DFT results

| Compound | Space group | System | Theory | Remark | Result | experiment |
|---|---|---|---|---|---|---|
| LaPd | Pnma | on the lattice of PuPd | DFT (PBEsol) | - | elastic-constant Debye temperature T_D 163.5 K | - |
| barium yttrium aluminum oxide (BaYAlO₄) | I4mm | - | SevenNet-l3i5 (machine-learned potential) | - | polycrystalline shear modulus in the Voigt-Reuss-Hill approximation 66.57 GPa; aggregate Young's modulus Y (VRH) 166.7 GPa; elastic stiffness constant C11 191.8 GPa; elastic stiffness constant C12 102.2 GPa; elastic stiffness constant C13 67.56 GPa; elastic stiffness constant C33 162.3 GPa | - |
| Rb₃NbCO₈ | Cm | - | r2SCAN meta-GGA | - | heat of formation -1.90 eV per atom | - |
| gallium indium aluminum nitride (GaIn₃AlN₅) | R3m | - | HSE06 hybrid DFT | - | a 3.365 angstrom; c lattice constant 41.59 angstrom; mass density 6.243 g/cm3; average nearest-neighbor distance ⟨d_NN⟩ 2.016 angstrom; shortest Ga–neighbor distance in the first coordination shell 1.921 angstrom; distance from gallium to the furthest atom in its first coordination sphere 2.036 angstrom | - |
| NaPuCO5 | P63/mmc | +2.4% biaxial strain in the (11-20) plane | HSE06 hybrid DFT | - | net magnetization 0.38 μB/atom | - |
| Sc3GaN2 | P63/mmc | - | PET-OMat-S (machine-learned potential) | - | heat of formation -1.50 eV per atom | - |
| K3MoS4 | I-43m | - | WC | - | electronic DOS in a window of about ±0.2 eV centered on the Fermi energy 0.541 states/eV per atom; spin polarization near E_F 67.75 %; highest spin moment of any atom 0.596 μB | - |
| lithium tantalum sulfide (LiTaS₃) | Pnma | - | r2SCAN meta-GGA | - | electron effective mass 0.82 m_e | - |
| Nb2MnIn | P4/mmm | - | r2SCAN meta-GGA | - | electronic DOS in a window of about ±0.2 eV centered on the Fermi energy 0.674 states/eV per atom; average band velocity magnitude at E_F 4.020 10⁵ m/s | - |
| Sc2CI2 | P-3m1 | -1% biaxial strain in the (0001) plane | PET-OMat-S+D3(BJ) (machine-learned potential) | - | energy relative to the unstrained structure 2.539 meV/atom; ⟨σ_∥⟩ (tension positive) -1.835 GPa | - |
| Sc₂O₃ (scandia) | C2/m | applied [001]–[010] shear of +3.6% | r2SCAN meta-GGA | - | calculated bandgap 4.33 eV | unstrained Sc2O3 (Ia-3): band gap = 6.3 eV |
| Sn₂SeTe | Pmn2₁ | +2.4% uniaxial strain parallel to [100] | evGW@r2SCAN | - | calculated bandgap 0.82 eV | - |
| tungsten cobalt silicide (WCo₃Si₄) | R3 | - | HSE06 hybrid DFT | - | electronic DOS in a window of about ±0.2 eV centered on the Fermi energy 0.270 states/eV per atom | - |
| calcium zinc silicide (CaZnSi) | P6₃/mmc | -1.5% biaxial strain parallel to (0001) | DFT (PBEsol) | - | electronic DOS in a window of about ±0.2 eV centered on the Fermi energy 0.279 states/eV per atom; energy relative to the unstrained structure 4.767 meV/atom; ⟨σ_∥⟩ (tension positive) -2.377 GPa | - |
| rubidium cesium niobium oxide (Rb₂CsNbO₄) | I-42m | applied [001]–[100] shear of +4.5% | DFT (PBEsol) | - | energy relative to the unstrained structure 1.919 meV/atom; tangential stress 0.560 GPa | - |
| Ti | P6/mmm | +0.5% uniaxial strain along [0001] | DFT (PBEsol) | doubtful: the average over energy may be far from the value at the Fermi level itself, and can even change the other way | electronic DOS in a window of about ±0.2 eV centered on the Fermi energy 0.999 states/eV per atom | - |
| KFeO6I | P312 | at 5 GPa | PBEsol+U | doubtful | mean atomic volume 13.7 A^3/atom | - |
| Sr2SnO4 | P42/ncm | -1% uniaxial strain along [001] | HSE06 hybrid DFT | - | calculated minimum direct band gap 4.649 eV; median photon energy hν for optical transitions 10.94 eV; energy relative to the unstrained structure 0.771 meV/atom; uniaxial stress (tension positive) -1.533 GPa | unstrained Sr2SnO4 (Cmce): optical gap = 4.6 eV (roughly, at an unstated temperature, by optical absorption) |
| FePS4 | C2/m | on the lattice of FePSe4 | r2SCAN-L | - | net magnetization 0.17 μB/atom | - |
| TiMoRu2 | P4/mmm | +0.8% biaxial strain in the (100) plane | DFT (PBEsol) | - | average band velocity magnitude at E_F 4.325 10⁵ m/s; energy relative to the unstrained structure 2.460 meV/atom; ⟨σ_∥⟩ (tension positive) 3.693 GPa | - |
| gadolinium platinum germanide (GdPt₃Ge) | P4mm | - | r2SCAN meta-GGA | - | shear sound speed (polycrystalline) 1.947 km s⁻¹; elastic-constant Debye temperature T_D 244.2 K | - |
| Co-Au-Cu-In compound CoAu₂CuIn₂ | P3m1 | - | r2SCAN meta-GGA | - | electronic DOS in a window of about ±0.2 eV centered on the Fermi energy 0.359 states/eV per atom; spin polarization near E_F -32.95 %; highest spin moment of any atom 1.688 μB | - |
| Fe-Ni compound FeNi₅ | P-62m | - | r2SCAN meta-GGA | - | elastic stiffness constant C13 124.5 GPa; elastic stiffness constant C33 400.0 GPa; elastic stiffness constant C44 73.32 GPa; highest spin moment of any atom 3.131 μB; Poisson's ratio (Voigt–Reuss–Hill average) 0.317; polycrystalline P-wave velocity 6.079 km s⁻¹ | - |
| C₂H₄N₄ | P2₁/c | pressure: 0.5 GPa | optB88-vdW | - | calculated minimum direct band gap 5.078 eV | - |